Computed values

We ran HSE on Ba2Al2O5 [P4/mmm] and found that its lattice parameter a is 3.827 Å, its c-axis length is 8.126 Å, its mass density is 5.701 g/cm3, its mean nearest-neighbor separation is 2.066 Å, its minimum first-shell coordination distance d_min of Ba is 2.705 Å and its distance from Ba to its farthest first-shell neighbor is 2.879 Å.

We ran HSE06+D3 on Al6 S1 Se3 Te2 [No. 156] (biaxially strained by +2% in the (0001) plane) and found that its V/N is 27.5 Å^3/atom.

We ran TPSS on Co2 Hf2 In1 Ir2 Zn1 [No. 115] and found that its ΔH_f is -0.51 eV per atom.

When RhCo3C [Pm-3m] (on the lattice of RhCo3N) is calculated with DFT-LDA, the DOS within ~0.2 eV of E_F is 1.621 states/eV per atom, the spin polarisation near the Fermi level is -29.99 % and the maximum local spin moment is 1.171 μB.

When La3Cr2N6 [I4/mmm] (spins ferromagnetic) is calculated with r2SCAN+rVV10, the DOS within ~0.4 eV of E_F is 0.453 states/eV per atom, the spin polarisation near the Fermi level is 85.19 % and the maximum local spin moment is 1.615 μB.

We ran HSE on Au4 Hg3 [No. 71] (remark: doubtful: it relaxed to a cell whose proportions differ from the given one's by over 8%) and found that its V/N is 19.2 Å^3/atom.

We ran PET-MAD-S 1.6 (machine-learned potential) on Au1 Ba1 [No. 62] (uniaxial [010] strain of -0.75%) and found that its E(ε) − E(0) is 0.172 meV per atom and its uniaxial stress (+ tensile, − compressive) is -0.217 GPa.

When Al1 O4 W1 [No. 12] (biaxially strained by +3% in the (100) plane) is calculated with GLLB-SC (remark: doubtful), the orientationally averaged effective hole mass (harmonic average) is 5.671 m₀.

We ran r2SCAN-L on Cu3 Ni1 Ru2 W2 [No. 8] and found that its DOS within ~0.4 eV of E_F is 0.741 states/eV per atom.

When Pb2Se3 [R-3c] (+0.5% biaxial strain in the (0001) plane) is calculated with r2SCAN+rVV10, the V/N is 30.5 Å^3/atom.

When Ag1 Cd2 Y3 [No. 164] is calculated with MACE-MPA-0 (machine-learned potential), the Voigt–Reuss–Hill shear modulus is 27.56 GPa, the E_VRH is 71.10 GPa, the C11 is 100.2 GPa, the C12 is 39.23 GPa, the C13 is 29.84 GPa and the C33 is 110.0 GPa.

Experimentally, unstrained SiO2 (P42/mnm) has an optical gap of 8.75 eV (single crystal, 290 K, optical absorption threshold). We ran DD-RSH-CAM on silica (SiO2) [No. 141] (uniaxial [100] strain of -1%) and found that its theoretical smallest direct gap is 11.85 eV.

We ran r²SCAN on B4 Co1 Fe1 Ni6 [No. 38] (under an applied pressure of 8 GPa) and found that its theoretical bandgap energy is 0.00 eV.

When ZnAuAg3 [P1] is calculated with N12 (remark: doubtful: it includes the strain energy of another functional's geometry), the ΔH_f is -0.06 eV per atom.

We ran GGA-PBEsol on Ag1 Au3 In1 [No. 15] and found that its average nearest-neighbor distance at the 12-coordinate In site is 2.925 Å.

When Al4 Ge1 S10 Zr1 [No. 38] (biaxially strained by -1% in the (100) plane) is calculated with GLLB-SC, the theoretical bandgap energy is 1.39 eV.

We ran DFT-LDA on ordered MnAl0.5Ga0.5 [No. 123] (using the Mn2CuGa cell parameters) and found that its DOS within ~0.2 eV of E_F is 0.676 states/eV per atom, its average Fermi velocity is 3.541 10⁵ m/s, its spin polarisation near the Fermi level is -0.33 %, its maximum local spin moment is 1.973 μB, its magnetocrystalline anisotropy K per atom (K > 0 for an easy axis) is 0.021 meV per atom and its magneto-crystalline anisotropy energy (MAE) per volume (positive values favour an easy axis) is 0.293 MJ/m³.

When Ga2SbP [Pmc21] is calculated with HSE, the bulk modulus K is 68 GPa.

When Co2 Ni2 Pt1 Si10 [No. 160] is calculated with GGA-PBEsol, the V/N is 13.3 Å^3/atom.

Experimentally, unstrained Au2 V1 (Cmcm) has a volume of 15.93 Å³/atom (diffraction). When Au2 V1 [No. 63] (uniaxial [100] strain of -4.5%) is calculated with PET-OMat-S (machine-learned potential) (remark: doubtful), the V/N is 16.5 Å^3/atom.

We ran GGA-PBEsol on Ga2 Pu1 [No. 191] (biaxially strained by +0.75% in the (11-20) plane) and found that its DOS within ~0.2 eV of E_F is 2.079 states/eV per atom, its average Fermi velocity is 1.383 10⁵ m/s, its spin polarisation near the Fermi level is 70.25 %, its maximum local spin moment is 5.229 μB, its E(ε) − E(0) is 0.593 meV per atom and its mean in-plane normal stress in the tension-positive convention is 1.027 GPa.

When GaAl2As3 [P3m1] (on the lattice of GaAl2P3) is calculated with GGA-PBEsol, the electron band mass is 0.30 m₀.

We ran GGA-PBEsol on F5 In1 Nb1 [No. 74] and found that its lattice parameter a is 7.950 Å, its b-axis length is 8.016 Å, its mass density is 3.876 g/cm3 and its mean nearest-neighbor separation is 2.054 Å.

When BaPbHgO2Cl2 [Cm] (on the lattice of BaPbHgO2Br2) is calculated with GGA-PBEsol, the orientationally averaged effective hole mass (harmonic average) is 2.317 m₀, the Voigt–Reuss–Hill shear modulus is 9.80 GPa, the E_VRH is 25.04 GPa, the polycrystalline Poisson's ratio ν (Hill average) is 0.278 and the aggregate compressional wave velocity V_P is 2.241 km/s.

When Mg3 Pd2 Ru1 Sn3 [No. 189] is calculated with vdW-DF-cx, the theoretical bandgap energy is 0.00 eV.

When ordered W0.25Mo0.75S1.75Se0.25 [No. 156] is calculated with r2SCAN+D3(BJ), the C33 is 54.00 GPa, the C44 is 16.82 GPa and the polycrystalline Poisson's ratio ν (Hill average) is 0.216.

We ran r²SCAN on TiW4Si3C8 [P3m1] and found that its V/N is 12.0 Å^3/atom.

We ran r²SCAN on As1 Cu5 Mn1 [No. 123] (under an applied pressure of 5 GPa) and found that its V/N is 13.2 Å^3/atom.

When indium antimonide (InSb) (biaxially strained by -1.6% in the (110) plane) is calculated with GGA-PBEsol, the E(ε) − E(0) is 5.341 meV per atom and the mean in-plane normal stress in the tension-positive convention is -1.365 GPa.

Experimentally, Co1 Ge1 La1 (P4/nmm) has a volume of 20.60 Å³/atom (diffraction). We ran rVV10 on Co1 Ge1 La1 [No. 129] and found that its V/N is 21.1 Å^3/atom.

When Ir3 O8 Ru1 [No. 71] (uniaxial [100] strain of +2%) is calculated with PBEsol+DMFT, the theoretical bandgap energy is 0.00 eV.

When Ca1 Cu2 Ge2 Sc1 [No. 164] is calculated with r²SCAN, the V/N is 18.2 Å^3/atom.